Computed values

According to DFT-HSE06, antifluorite Mg2Ge has a calculated minimum direct band gap of 1.72 eV, a mass density of 3.10 g/cm3 and an energy relative to competing phases of -74 meV atom⁻¹. Experimentally, it has a smallest direct gap of 1.64 eV and a density of 3.09 g/cm³ (298 K).
According to B3LYP, CuAlTe2 in I-42d has a calculated minimum direct band gap of 2.29 eV, a calculated Eg (with SOC) of 2.09 eV, a mass density of 4.94 g/cm3 and an energy relative to competing phases of -89 meV atom⁻¹. In the lab, it shows a band gap of 2.06 eV (approximate), a band gap of 2.06 eV and a density of 5.5 g/cm³ (chalcopyrite).
According to DFT-HSE06, rhombohedral Cd2 O6 Sb1 Sc1 in #146 has a calculated minimum direct band gap of 3.64 eV and a calculated Eg (with SOC) of 3.63 eV.
According to r2SCAN+D4, rhombohedral Sb2Se3 has a calculated minimum direct band gap of 0.23 eV. Experiment gives Sb2Se3 (orthorhombic, Pnma) a smallest direct gap of 1.17 eV (298 K).
According to DFT-HSE06, tetragonal Al2 Ge1 O5 in #141 has a calculated minimum direct band gap of 5.78 eV.
At the DFT-HSE06 level, orthorhombic silver bismuth oxide (Ag4Bi2O5) in #52 shows a calculated minimum direct band gap of 2.91 eV.
According to DFT-HSE06, rhombohedral Cd1 Ga4 S1 Sb4 in #160 has a calculated minimum direct band gap of 0.58 eV.
At the DFT-HSE06 level, cubic Rb2S shows a calculated minimum direct band gap of 3.30 eV.
At the DFT-HSE06 level, tetragonal silver aluminum chloride (AgAlCl4) in #82 shows a calculated minimum direct band gap of 5.33 eV and a calculated Eg (with SOC) of 5.14 eV.
At the DFT-HSE06 level, stannite-type CuZn2GaSe4 shows a calculated minimum direct band gap of 1.86 eV and a calculated Eg (with SOC) of 1.78 eV.
At the r2SCANh level, triclinic Mo1 O24 Sb14 in #1 shows a calculated minimum direct band gap of 3.95 eV, a calculated Eg (with SOC) of 3.90 eV, a mass density of 5.10 g/cm3 and an energy relative to competing phases of 63 meV atom⁻¹.
At the DFT-HSE06 level, orthorhombic sodium tin oxide (Na2Sn3O7) in #62 shows a calculated minimum direct band gap of 3.70 eV, a calculated Eg (with SOC) of 3.71 eV, a mass density of 5.57 g/cm3 and an energy relative to competing phases of 36 meV atom⁻¹.
According to DFT-HSE06, orthorhombic cesium titanium oxide (Cs2TiO3) in #63 has a calculated minimum direct band gap of 5.12 eV.
At the DFT-HSE06 level, orthorhombic CaSnO3 shows a calculated minimum direct band gap of 4.28 eV and a calculated Eg (with SOC) of 4.18 eV. Measurements on CaSnO3 (Pnma) find a band gap of 4.4 eV (orthorhombic perovskite).
At the DFT-HSE06 level, NaScCl4 in Pbcn shows a calculated minimum direct band gap of 5.41 eV.
According to HSEsol, LaGaTe2 in R-3m has a calculated minimum direct band gap of 1.72 eV, a calculated Eg (with SOC) of 0.51 eV, a mass density of 5.79 g/cm3 and an energy relative to competing phases of 141 meV atom⁻¹.
At the DFT-HSE06 level, trigonal barium zinc oxide (BaZnO2) in #152 shows a calculated minimum direct band gap of 3.96 eV and a calculated Eg (with SOC) of 3.93 eV.
At the DFT-HSE06 level, monoclinic lanthanum tantalum oxide (LaTa3O9) in #11 shows a calculated minimum direct band gap of 5.30 eV, a mass density of 7.12 g/cm3 and an energy relative to competing phases of 152 meV atom⁻¹.
At the PBE0 level, SrZrO3 in Pnma shows a calculated minimum direct band gap of 6.12 eV, a mass density of 5.46 g/cm3 and an energy relative to competing phases of -36 meV atom⁻¹. Experimentally, it has a density of 5.48 g/cm³.
According to DFT-HSE06, orthorhombic barium calcium germanide (BaCaGe) in #62 has a calculated minimum direct band gap of 0.63 eV, a mass density of 4.11 g/cm3 and an energy relative to competing phases of -39 meV atom⁻¹.
According to DFT-r2SCAN, monoclinic HfO2 has a calculated minimum direct band gap of 4.66 eV. In experiments on HfO2 (P21/c), the smallest direct gap is 5.61 eV (monoclinic, powder, 300 K, diffuse reflectance).
According to DFT-HSE06, Zn3SbBr3 in Pm has a calculated minimum direct band gap of 1.56 eV.
At the DFT-HSE06 level, Cu2ZnSiSe2S2 in Pc shows a calculated minimum direct band gap of 2.59 eV.
At the DFT-HSE06 level, monoclinic thallium selenide (Tl2Se3) in #15 shows a calculated minimum direct band gap of 1.36 eV.
According to DFT-HSE06, monoclinic strontium phosphide (SrP2) in #14 has a calculated minimum direct band gap of 1.71 eV. Measurements on SrP2 (P21/c) find a smallest direct gap of 1.5 eV (UV-vis spectroscopy).
According to r2SCANh, monoclinic gallium titanium oxide (Ga2Ti2O7) in #14 has a calculated minimum direct band gap of 4.78 eV, a calculated Eg (with SOC) of 4.75 eV, a mass density of 4.21 g/cm3 and an energy relative to competing phases of 101 meV atom⁻¹.
At the DFT-HSE06 level, trigonal Ga1 O3 Si1 in #162 shows a calculated minimum direct band gap of 5.27 eV.
At the r2SCANh level, orthorhombic Ga1 O4 Sb1 in #65 shows a calculated minimum direct band gap of 3.00 eV, a calculated Eg (with SOC) of 3.01 eV, a mass density of 6.64 g/cm3 and an energy relative to competing phases of -102 meV atom⁻¹. Experimentally, Ga1 O4 Sb1 (tetragonal, P42/mnm) has a density of 6.57 g/cm³ (powder, from lattice parameters, X-ray density).
According to DFT-HSE06, BaSiO3 in C2/c has a calculated minimum direct band gap of 6.30 eV.
According to r2SCAN0, cubic barium tantalum fluoride (BaTaF7) in #205 has a calculated minimum direct band gap of 9.45 eV, a mass density of 6.23 g/cm3 and an energy relative to competing phases of -157 meV atom⁻¹.
According to HSEsol, cubic BaZrO3 in Pm-3m has a calculated minimum direct band gap of 4.94 eV, a mass density of 6.37 g/cm3 and an energy relative to competing phases of -49 meV atom⁻¹. Experiment gives it a smallest direct gap of 4.89 eV (cubic perovskite, UV-visible transmittance) and a density of 6.26 g/cm³ (pycnometry).
At the DFT-HSE06 level, rhombohedral C3 N6 Yb2 in #167 shows a calculated minimum direct band gap of 3.32 eV.